## orthorhombic manganese monophosphide, uniaxial [010] strain of -1.5%
PBE results
longest distance from P to its first shell of neighbours: 2.608 Å
mean transverse strain: 0.318 %

## fluorite cadmium difluoride
HSE06 results
calculated smallest direct gap: 5.005 eV
observed: smallest direct gap 8.7 eV